β-SrCN$_{2}$ (No. 166) was studied in PET-MAD-S 1.6 (machine-learned potential), where its average volume per atom equals 17.3 A^3/atom. Experiment gives SrCN2 (R-3m) a volume of 17.12 Å³/atom (293 K, diffraction).
Within DFT (r2SCAN), IrIn$_{2}$ (No. 12) is found to have a formation enthalpy of -0.21 eV atom⁻¹.
Within PET-MAD-S 1.6 (machine-learned potential), Y$_{2}$Zn$_{2}$AsSbO$_{2}$ (No. 99) is found to have an average volume per atom of 18.4 A^3/atom.
Within HISS, ZrTaFe2 (P4/mmm) (on the lattice of ZrTaRu2) is found to have a density of states N(E) averaged over approximately E$_{F}$ ± 0.2 eV of 0.493 states/eV per atom, a spin polarization near the Fermi level of -23.42 % and a maximum site-projected spin moment of 3.011 Bohr magnetons.
Within DFT-PBEsol, ordered HfAuIn$_{0.75}$Ga$_{0.25}$ (No. 215) is found to have a hole eff. mass (directional harmonic avg.) of 0.544 m_e, a shear modulus (VRH average) of 57.71 GPa, an E$_{VRH}$ of 150.6 GPa, a highest zone-center phonon frequency of the computed cell of 185.3 cm⁻¹, an energy of mixing ΔE$_{mix}$ (reference states: HfAuIn and HfAuGa, both in space group F$\bar{4}$3m) of 7.641 meV per atom and a Hill-averaged Poisson ratio of 0.305.
Ag8SeF6 (R-3) was studied in DFT (r2SCAN), where its density ρ equals 7.524 g/cc, its mean distance to the closest neighbouring atom equals 2.285 Å, its length of lattice vector a equals 8.460 Å, its cell length c equals 11.28 Å and its average distance from the Se site to its 6 nearest neighbors equals 2.708 Å.
Within DFT (r2SCAN), ordered In$_{0.25}$Ga$_{0.75}$P$_{0.75}$Sb$_{0.25}$ (No. 160) ((0001) in-plane biaxial strain of +0.5%) is found to have an ε$_{⊥}$ (normal to the (0001) plane) of -0.223 %.
Hf$_{2}$ZrIn$_{9}$ (No. 69) was studied in DFT-PBEsol, where its average volume per atom equals 21.6 A^3/atom.
MoPdZn2 (P4/mmm) was studied in WC, where its computed VBM–CBM gap equals 0.00 eV.
Ag$_{4}$Al (No. 71) (under an applied pressure of 10 GPa) was studied in DFT-PBEsol (remark: without LO-TO splitting), where its maximum zone-center phonon frequency (no LO-TO splitting) equals 259 cm⁻¹.
Nb$_{2}$W$_{2}$CN (No. 119) was studied in SevenNet-l3i5 (machine-learned potential), where its shear modulus (VRH average) equals 72.36 GPa, its E$_{VRH}$ equals 193.3 GPa, its C$_{11}$ equals 345.5 GPa, its C$_{12}$ equals 131.2 GPa, its C$_{13}$ equals 134.9 GPa and its C$_{33}$ equals 277.7 GPa.
Within DFT (LDA), monoclinic AlNbO$_{4}$ (No. 12) is found to have a computed VBM–CBM gap of 3.54 eV.
Rb$_{2}$InLaI$_{6}$ (No. 146) (under an applied pressure of 1 GPa) was studied in DFT-PBEsol, where its lowest ω$_{opt}$(Γ) (< 0 if imaginary) equals 25.79 cm⁻¹.
BaAg2Al (R-3m) was studied in DFT (r2SCAN), where its average volume per atom equals 26.9 A^3/atom.
Within hybrid DFT (HSE06), ScMn2Si2 (I4/mmm) (remark: doubtful; without LO-TO splitting) is found to have a maximum zone-center phonon frequency (no LO-TO splitting) of 497 cm⁻¹.
Cs$_{2}$PbCl$_{4}$Br$_{2}$ (No. 139) was studied in DFT (LDA) (remark: doubtful), where its hole eff. mass (directional harmonic avg.) equals 1.069 m_e.
Within hybrid DFT (HSE06), InGa$_{2}$P$_{3}$ (No. 36) ((100) in-plane biaxial strain of +2.4%) is found to have a computed minimum vertical band gap of 1.679 eV.
chalcopyrite CuBS$_{2}$ (ε_[110] = -1%, uniaxial) was studied in HISS, where its computed VBM–CBM gap equals 3.28 eV. Experimentally, CuBS2 (I-42d) has an optical gap of 3.61 eV (at an unstated temperature, by diffuse reflectance, on a powder).
ordered Zn$_{0.25}$Hg$_{0.75}$Te (No. 215) was studied in DFT (LDA), where its average volume per atom equals 32.2 A^3/atom.
Mg$_{6}$SO$_{3}$Se$_{2}$ (No. 1) (under an applied pressure of 6 GPa) was studied in GW (G0W0@HSE06), where its computed minimum vertical band gap equals 4.989 eV.
Within DFT (r2SCAN), ordered Zr$_{0.5}$Ti$_{1.5}$PbO$_{2}$ (No. 38) is found to have an average distance from Ti to its 4 nearest neighbors of 2.040 Å.
ordered SrGe$_{0.5}$Si$_{0.5}$N$_{2}$ (No. 82) was studied in DFT-PBEsol, where its average volume per atom equals 13.6 A^3/atom.
Within DFT-PBEsol, GaAl$_{4}$N$_{2}$As$_{3}$ (No. 119) is found to have a formation enthalpy of -0.50 eV atom⁻¹.
wurtzite SiGe (P63mc) (+3.6% shear strain between [11-20] and [0001]) was studied in DFT-PBEsol, where its E$_{strain}$ equals 3.840 meV per atom and its tangential stress equals 1.608 GPa.